Compound; Symmetry; Case; lab value; Method; Remark; Formation enthalpy [eV/atom]
orthorhombic Rh2Ag2Cu10TaAl; #42; -; -; r²SCAN-L; doubtful: it includes the strain energy of another functional's geometry; 0.10
rhombohedral intermetallic Ta3FeCo7Sn; #160; -; -; DFT-PBEsol; -; -0.20
TiMo4S8Se2; Cm; sheet, 1 layer; -; PET-OMat-S (machine-learned potential); doubtful: it includes the strain energy of another functional's geometry; -0.90
tetragonal intermetallic TaNbW2; #123; -; -; DFT (r2SCAN); -; -0.07
Sr2NiCu; R3m; -; -; WC; doubtful: it includes the strain energy of another functional's geometry; -0.01
tetragonal intermetallic YbPb; #123; -; formation enthalpy = -130 kJ/mol (300 K, direct synthesis calorimetry); MS-PBEl; doubtful: it includes the strain energy of another functional's geometry; -0.66
tetragonal scandium gallium nitride Sc5GaN6; #123; -; -; DFT (LDA); -; -2.04
tetragonal intermetallic Ti2Co2Pd; #127; -; -; PET-OMat-S (machine-learned potential); -; -0.42
orthorhombic intermetallic TaPd6Cu5; #65; -; -; PET-OMAD-S (machine-learned potential); -; -0.26
monoclinic Cu2HgSnSe3S; #8; -; -; hybrid DFT (HSE06); doubtful: it includes the strain energy of another functional's geometry; -0.39
tetragonal NaLiBeGeSe4; #82; -; -; AM05; -; -0.75
trigonal platinum palladium selenide Pt2PdSe6; #162; -; -; r²SCAN+D3(BJ); -; -0.40
SrAu5Zn; I-4m2; -; -; DFT (r2SCAN); -; -0.45
monoclinic Mg2HgZnSe2S2; #5; -; -; DFT-PBEsol; -; -0.88
Zr5NbC5; C2/m; -; -; hybrid DFT (HSE06); -; -0.90
tetragonal intermetallic Mg3Au4Zn; #123; -; -; hybrid DFT (HSE06); doubtful: it includes the strain energy of another functional's geometry; -0.51
monoclinic Al4Se3S3; #8; -; -; DFT (LDA); -; -1.04
orthorhombic Ag2Nb2Se5S; #38; -; -; SG4; doubtful: it includes the strain energy of another functional's geometry; -0.59
alpha-V2O5; Pmmn; -; formation enthalpy = -370.6 kcal/mol (298.15 K); DFT (r2SCAN); -; -2.47
monoclinic intermetallic Mo5Al; #12; -; -; SevenNet-0 (machine-learned potential); -; -0.07
Zr3Ta2C5; C2/m; -; -; AM05; doubtful: it includes the strain energy of another functional's geometry; -0.89
rhombohedral Fr3K2AgSbP; #160; -; -; DFT (r2SCAN); -; -0.41
tetragonal yttrium cobalt germanide YCo2Ge2; #139; -; -; hybrid DFT (HSE06); doubtful: it includes the strain energy of another functional's geometry; -0.47
rhombohedral Ga3AlP2Sb2; #160; -; -; BEEF-vdW; doubtful: it includes the strain energy of another functional's geometry; -0.21
orthorhombic Ag2TeS2Se; #36; -; -; DFT-PBEsol; -; 0.01
TiPd7; I4/mmm; -; -; PET-OMAD-S (machine-learned potential); -; -0.39
tetragonal intermetallic NiCuZnAl; #99; -; -; r²SCAN-L; doubtful: it includes the strain energy of another functional's geometry; -0.31
Cs4CrSeS3; Cm; -; -; DFT (r2SCAN); -; -1.22
monoclinic As4O2SeS3; #8; -; -; SOGGA; doubtful: it includes the strain energy of another functional's geometry; -0.43
SrPb2B3P3O15; C2; -; -; revTPSS; doubtful: it includes the strain energy of another functional's geometry; -2.29
rhombohedral sodium indium rhodium selenide Na4InRh3Se8; #166; -; -; hybrid DFT (HSE06); -; -0.89
rhombohedral Cd4ZnSSe4; #160; -; -; DFT (LDA); doubtful: it includes the strain energy of another functional's geometry; -0.56